formula & symmetry & system & theory & remark & result & measured \\
\hline
AlBN2 & No. 156 & - & PET-OMAD-S (machine-learned potential) & - & formation energy -1.06 eV per atom & - \\
SnGeSeTe & - & isolated sheet, uniaxially strained by +3% along a shortest lattice vector, transverse dimensions unchanged & rev-vdW-DF2 & doubtful & CBM depth below vacuum 4.26 eV & - \\
ordered Sn0.75Si0.25O2 & No. 148 & - & HSE06@PBE & - & computed lowest direct band-gap energy E_dir 2.605 eV & - \\
zinc-blende GaAs & F-43m & +1% uniaxial strain along [110] & SevenNet-0 (machine-learned potential) & - & softest optical mode frequency at q = 0 (negative if unstable) 215.6 1/cm & - \\
Y3GaN4 & No. 156 & P = 8 GPa & PBE0@PBE & - & computed lowest direct band-gap energy E_dir 2.333 eV & - \\
ScZrGa2 & No. 47 & ε_biax = -1% in the (001) plane & DFT (PBEsol) & - & largest Sc–ligand distance in the first coordination shell 3.062 Å; lattice strain perpendicular to the (001) planes 1.151 % & - \\
beta-silicon nitride & - & +1.6% uniaxial deformation along [0001] & SevenNet-l3i5 (machine-learned potential) & - & energy relative to the unstrained structure 3.765 meV per atom; axial stress under uniaxial loading (tensile positive) 7.021 GPa & - \\
L21 Co2FeSi & - & - & PW91 & - & magnetization M 1.33 μ_B/atom & saturation moment per atom 1.482 μB (powder, 4.2 K, SQUID magnetometry) \\
K2Nb2O3Se3 & R3m & - & DFT (PBE) & - & formation energy -1.48 eV per atom & - \\
K2PbGeO4 & C2 & - & DFT-LDA & - & electron effective mass m* 1.23 mₑ & - \\
BaZnPF & No. 129 & - & HSE06@PBE & - & computed lowest direct band-gap energy E_dir 1.189 eV & - \\
ordered ZnSe0.5Te0.5 & No. 156 & P = 2 GPa & PW91 & - & softest optical mode frequency at q = 0 (negative if unstable) 45.60 1/cm & - \\
Ca4GdGa2As6 & No. 55 & - & PBE+U & - & magnetization M 0.54 μ_B/atom & - \\
Sr2ScS3F & No. 107 & - & SevenNet-0 (machine-learned potential) & - & softest optical mode frequency at q = 0 (negative if unstable) -51.00 1/cm & - \\
PbSiAs2 & No. 160 & - & r2SCAN+D3(BJ) & - & a 3.886 Å; lattice constant c 26.48 Å; D_calc 5.540 g/cm3; ⟨dNN⟩ 2.442 Å & - \\
Ni6BSn2 & No. 189 & - & DFT-LDA & - & formation energy -0.15 eV per atom & - \\
Al3In & Pm-3m & +1.5% biaxial strain in the (111) plane & DFT (r2SCAN) & doubtful & average vF 12.90 10⁵ m/s; energy relative to the unstrained structure 1.802 meV per atom & - \\
ordered Ge0.25Si0.75 & No. 115 & - & GFN1-xTB (tight binding) & - & bulk modulus B0 81 GPa & - \\
Cd5HgS3Te3 & P3m1 & +2% biaxial strain in the (11-20) plane, other dimensions held & DFT (PBE) & - & energy relative to the unstrained structure 6.104 meV per atom; ⟨σ∥⟩ (tension positive) 1.714 GPa & - \\
4H-silicon carbide & - & +2.4% uniaxial deformation along [1-100] & DFT (PBEsol) & - & softest optical mode frequency at q = 0 (negative if unstable) 185.8 1/cm & - \\
BaCaTi2O6 & No. 123 & +0.5% uniaxial deformation along [110] & DFT (PBEsol) & - & average volume per atom 12.0 A^3/atom & - \\
Ti2Ta2Co5Ni & No. 99 & +2% uniaxial deformation along [001] & DFT (PBEsol) & - & density of electronic states g(E) within roughly 0.2 eV on either side of the Fermi level 1.157 states/eV per atom; spin polarization P close to the Fermi level -4.12 %; largest local magnetic moment (spin contribution) 1.035 μ_B; energy relative to the unstrained structure 2.890 meV per atom; axial stress under uniaxial loading (tensile positive) 3.254 GPa & - \\
MnFeCo2 & No. 10 & +3% uniaxial deformation along [100] & DFT (PBE) & - & average volume per atom 11.7 A^3/atom & - \\
NiSi & Pmmn & -1.2% uniaxial strain along [010] & DFT (PBEsol) & - & largest Ni–ligand distance in the first coordination shell 2.644 Å; average strain perpendicular to the loading direction 0.602 % & - \\
Co5C8 & F-43m & - & DFT (PBEsol) & - & magnetization M 0.08 μ_B/atom & - \\
CsGaO2 & No. 227 & P = 5 GPa & DFT (r2SCAN) & - & a 8.296 Å; D_calc 5.458 g/cm3; ⟨dNN⟩ 2.207 Å; smallest first-neighbour distance of cesium 3.440 Å; largest Cs–ligand distance in the first coordination shell 3.592 Å; volumetric strain -4.804 % & - \\
Lu2Ga2AlN5 & No. 107 & - & DFT (PBE) & - & electron effective mass m* 0.23 mₑ & - \\
NbNBr & No. 156 & - & rev-vdW-DF2 & - & formation energy -0.84 eV per atom & - \\
ordered Sc0.75Al0.25N & No. 166 & -0.5% uniaxial deformation along [11-20] & DFT (PBE) & doubtful: the gap is so narrow that the bands may be inverted & electron effective mass m* 0.28 mₑ & - \\
TiMo2ReTe8 & No. 187 & P = 2 GPa & DFT-LDA & - & density of electronic states g(E) within roughly 0.4 eV on either side of the Fermi level 0.448 states/eV per atom & - \\
4H-zinc selenide & - & - & PET-OMAD-S (machine-learned potential) & - & softest optical mode frequency at q = 0 (negative if unstable) 43.41 1/cm & - \\
Mn3IrN & No. 221 & ε_biax = +1% in the (001) plane & revPBE & doubtful & density of electronic states g(E) within roughly 0.2 eV on either side of the Fermi level 1.293 states/eV per atom & - \\